Simulation summary

[DFT-LDA] ordered Mg0.5Hg0.5I2 (space group P-4m2): calculated smallest valence-to-conduction band gap at the same k-point = 1.526 eV
[r2SCAN meta-GGA] Ca4GeN4 (space group P21/c), -3% biaxial strain in the (010) plane: V/N = 14.7 Å^3/atom
[DFT-LDA] Cd3 S5 Se1 Zn3 (space group P3m1), +1% uniaxial strain parallel to [11-20]: me* = 0.12 m0
[DFT (PBEsol)] rutile (titania), +2% axial strain along [100] at fixed cross-section: ΔE vs. the undeformed cell = 3.148 meV/atom, uniaxial tensile stress (negative in compression) = 5.375 GPa
[DFT (PBE)] Ge5Si9 (space group R3m), -1.5% biaxial strain in the (10-10) plane: unit-cell parameter c = 66.41 Å, volumetric mass density = 3.473 g cm⁻³, mean nearest-neighbour (NN) spacing = 2.369 Å, shortest bond length from Si to its first coordination sphere = 2.333 Å, longest Si–neighbour distance in the first coordination sphere = 2.409 Å, lattice strain perpendicular to the (10-10) planes = 0.743 %
[PBE+D3(BJ)] zinc hexafluorostannate (space group Pm), (100) biaxial strain, ε = +1%: ΔE vs. the undeformed cell = 0.731 meV/atom, average of the two in-plane principal stresses (tension taken as positive) = 0.847 GPa
[PBE+D3(BJ)] copper monoselenide (space group P4/nmm), (001) biaxial strain, ε = +1.6%: near-Fermi-level density of states (DOS, window half-width ≈ 0.2 eV) = 0.710 states/eV per atom, ΔE vs. the undeformed cell = 2.319 meV/atom, average of the two in-plane principal stresses (tension taken as positive) = 1.382 GPa
[r²SCAN+rVV10] ordered Ge0.25Si0.75 (space group R3m), (0001) biaxial strain, ε = +1.5%: V/N = 21.1 Å^3/atom
[DFT (PBE)] Cr2 Cs6 O5 (space group Cm), +0.5% uniaxial strain parallel to [100]: V/N = 27.2 Å^3/atom
[DFT (PBE)] hcp Pd (space group P63/mmc): minimum optical phonon frequency ω_min at the Γ point (imaginary modes negative) = 68.42 cm⁻¹
[MACE-MPA-0 (machine-learned potential)] wurtzite gallium(III) nitride (space group P63mc) (remark: without LO-TO splitting): top zone-centre optical mode = 652 cm⁻¹; vs experiment: highest zone-centre phonon 692 cm⁻¹ (300 K, inelastic x-ray scattering)
[DFT (PBEsol)] rhombohedral perovskite BiAlO3, (0001) biaxial strain, ε = -2%: ΔE vs. the undeformed cell = 11.68 meV/atom, average of the two in-plane principal stresses (tension taken as positive) = -8.803 GPa
[DFT (PBEsol)] PbSb2O6-type calcium metaantimonate (space group P-31m): me* = 0.39 m0
[DFT (PBE)] Pr5Co2Sb (space group I4/mcm): formation enthalpy = -0.32 eV/atom
[DFT (PBEsol)] C2 Pb3 Sn1 (space group P-3m1): formation enthalpy = 0.94 eV/atom
[PBE+D3(BJ)] zirconium(IV) chloride (space group P2/c), (010) biaxial strain, ε = +2.4%: longest Zr–neighbour distance in the first coordination sphere = 2.673 Å, lattice strain perpendicular to the (010) planes = -1.589 %
[PET-OMat-S (machine-learned potential)] Ag2 Sn3 (space group P-3m1), -3% uniaxial strain parallel to [11-20] (remark: doubtful: it relaxed to a cell whose proportions differ from the given one's by over 8%): ΔE vs. the undeformed cell = 0.016 meV/atom, uniaxial tensile stress (negative in compression) = 0.070 GPa
[DFT (PBEsol)] tungsten telluride, 2D slab (remark: without LO-TO splitting): top zone-centre optical mode = 249 cm⁻¹
[rev-vdW-DF2] ordered MoS1.25Se0.25Te0.5 (space group Cm), (100) biaxial strain, ε = -1.5%: longest Mo–neighbour distance in the first coordination sphere = 2.714 Å, lattice strain perpendicular to the (100) planes = 0.906 %
[DFT (PBE)] CuFe7C2 (space group P4/mmm): total magnetic moment per atom = 1.33 Bohr magnetons per atom
[DFT (PBEsol)] Co2 Ge1 Ni1 (space group Fm-3m): volumetric mass density = 9.477 g cm⁻³, mean nearest-neighbour (NN) spacing = 2.420 Å, lattice parameter a = 5.590 Å, ⟨d⟩ from the Ni site to its 8 NNs = 2.420 Å
[DFT (PBE)] K5 Rb1 S6 (space group Amm2): formation enthalpy = -0.95 eV/atom
[DFT (PBEsol)] epsilon-Ag3Sn, (001) biaxial strain, ε = +2.4%: longest Sn–neighbour distance in the first coordination sphere = 3.031 Å, lattice strain perpendicular to the (001) planes = -2.661 %
[GFN1-xTB (tight binding)] ordered AlP0.2As0.8 (space group R3m): bulk modulus K = 68 GPa